crystal & symmetry & case & lab value & functional & remark & result \\
\hline
nine-layer rhombohedral BaRuO3 & - & under uniaxial strain of -1.6% in the [0001] direction & unstrained BaRuO3 (R-3m): volume = 13.78 Å³/atom (diffraction) & r2SCAN & - & average volume per atom 13.6 Å³ per atom \\
Hf2AsP & R3m, #160 & - & - & HSE06 & doubtful: it includes the strain energy of another functional's geometry & E_f -1.31 eV/atom \\
B2PSb & R3m & - & - & PBEsol on HSE06 bands+SOC & - & direction-averaged μ_e at 300 K 601.5 cm² V⁻¹ s⁻¹; mobility of electrons within the basal plane at T = 300 K 580.5 cm² V⁻¹ s⁻¹; c-axis component of the electron mobility tensor at 300 K 643.5 cm² V⁻¹ s⁻¹; average electron mobility μ_e parallel to the strain plane at 300 K 612.0 cm² V⁻¹ s⁻¹; out-of-plane component of the electron mobility μ_n under in-plane strain (300 K) 580.5 cm² V⁻¹ s⁻¹ \\
RbKBaSrBr6 & R3, #146 & - & - & PBEsol & doubtful & hole effective mass (harmonic mean over directions) 1.346 mₑ \\
Si2Se3S & Fmm2 & - & - & r2SCAN & doubtful: it relaxed to a cell whose proportions differ from the given one's by over 8% & E_f 0.25 eV/atom \\
B3P2Sb & P3m1, #156 & - & - & PBEsol & - & average volume per atom 13.6 Å³ per atom \\
InAl2NAs2 & Immm, #71 & - & - & r2SCAN-L & doubtful: it includes the strain energy of another functional's geometry & E_f -0.10 eV/atom \\
AuCd2AlSe4 & I-42m, #121 & lattice parameters set to AgCd2AlSe4 values & - & r2SCAN & - & calculated smallest direct gap 0.653 eV \\
Ba3Zr2PbO9 & P-3m1, #164 & - & - & PBEsol & - & E_f -2.85 eV/atom \\
KTaO3 & Cmmm, #65 & - & KTaO3 (Pm-3m): smallest direct gap = 4.35 eV (single crystal, spectroscopic ellipsometry) & HSE06 & - & calculated smallest direct gap 3.730 eV \\
Pb2BO3Br & P321, #150 & - & - & LDA & - & average volume per atom 19.3 Å³ per atom \\
Ba2Pd2SiGe5 & Amm2, #38 & +1.2% [010]/[100] shear strain & - & r2SCAN & without LO-TO splitting & maximum zone-center phonon frequency (no LO-TO splitting) 269 cm-1 \\
TaMoZn4 & F-43m, #216 & - & - & revTPSS & - & E_f -0.13 eV/atom \\
Ta2MoLi & P4/mmm, #123 & - & - & PET-MAD-S 1.6 (machine-learned potential) & without LO-TO splitting & maximum zone-center phonon frequency (no LO-TO splitting) 460 cm-1 \\
In2AlPAs2 & P3m1, #156 & - & - & mBEEF & - & hole effective mass (harmonic mean over directions) 0.175 mₑ \\
MoPt & P4/mmm, #123 & - & - & r2SCAN+rVV10 & - & mean density of states in a window of roughly ±0.2 eV centred on E_F 0.784 states/eV per atom; avg. Fermi velocity v_F 4.801 10⁵ m/s; polarization-averaged intraband plasma energy 6.783 eV; in-plane Drude plasma frequency 7.177 eV; Drude plasma frequency for light polarized along c 5.915 eV; directionally averaged resistivity–mean free path product 6.932 10⁻¹⁶ Ω m² \\
RhAgCu4 & P4/mmm, #123 & - & - & r2SCAN & - & E_f 0.08 eV/atom \\
Cu2ZnSiSe2Te2 & Fmm2 & - & - & HSE06 & - & wavenumber of the lowest-lying optical phonon at the Brillouin zone centre (negative if imaginary) 56.88 cm-1 \\
BiAgSeS & P3m1, #156 & lattice parameters set to YAgSeS values & - & r2SCAN & without LO-TO splitting & maximum zone-center phonon frequency (no LO-TO splitting) 313 cm-1 \\
YPdZn & Cmcm, #63 & - & - & r2SCAN+SOC & - & average volume per atom 19.4 Å³ per atom \\
kesterite Cu2ZnGeS4 & - & - & - & PBEsol & - & average volume per atom 18.2 Å³ per atom \\
Na2Se & P-3m1, #164 & - & Na2Se (Fm-3m): volume = 26.31 Å³/atom (diffraction) & HSE06 & - & average volume per atom 31.6 Å³ per atom \\
Rh7Al & Fm-3m & - & - & r2SCAN & - & theoretical density 11.36 g/cm^3; ⟨d_NN⟩ 2.683 Å; a-axis lattice constant 7.588 Å; mean distance between the rhodium site and the 12 closest atoms 2.683 Å \\
YPt2NiB & P4/mmm, #123 & - & - & r2SCAN & - & average volume per atom 15.0 Å³ per atom \\